hexagonal CaNiCu4 (P-6m2)
functional: r²SCAN+rVV10
average DOS within approximately ±0.2 eV of the Fermi level: 0.346 states/eV per atom

Ga3AlN4 (P-43m), +1.6% uniaxial strain along [001]
functional: MACE-MPA-0 (machine-learned potential)
average volume per atom: 11.5 Å3/atom

trigonal Fe5In (P-3m1)
functional: HSE06
remark: without LO-TO splitting
highest Γ-point phonon frequency: 294 cm⁻¹

tetragonal InGa2Sn (P4/mmm)
functional: r2SCAN
lowest zone-center optical phonon frequency (negative if imaginary): -27.37 cm⁻¹

rhombohedral Pb3SnSTe3 (R3m), -2% uniaxial strain along [0001]
functional: PBEsol
lowest zone-center optical phonon frequency (negative if imaginary): 34.51 cm⁻¹

trigonal Sr3CaTa2O9 (P-3m1)
functional: r2SCAN
average volume per atom: 14.0 Å3/atom

monoclinic Nb2VAl3 (C2/m)
functional: PBEsol
average DOS within approximately ±0.4 eV of the Fermi level: 0.591 states/eV per atom
shear modulus (VRH average): 69.73 GPa
Young's modulus (Voigt–Reuss–Hill average): 181.8 GPa
largest normal-mode wavenumber at the simulation cell's Brillouin-zone center: 330.6 cm⁻¹
Voigt-Reuss-Hill Poisson ratio ν_VRH: 0.303
aggregate compressional wave velocity VP: 6.617 km/s

scheelite scandium vanadate
functional: r2SCAN
average volume per atom: 10.4 Å3/atom
measured: ScVO4 (I41/amd): volume 11.72 Å³/atom (diffraction)